r2SCAN+SOC predicts that ThAu2 (P6/mmm) (at 3 GPa) has a volume of 22 Å³ per atom. When ThAu2 (P6/mmm) at ambient pressure is measured, the volume is 22.06 Å³/atom (diffraction).
PET-OMat-S (machine-learned potential) gives Pt4BC (I4/mmm) a volume of 13 Å³ per atom.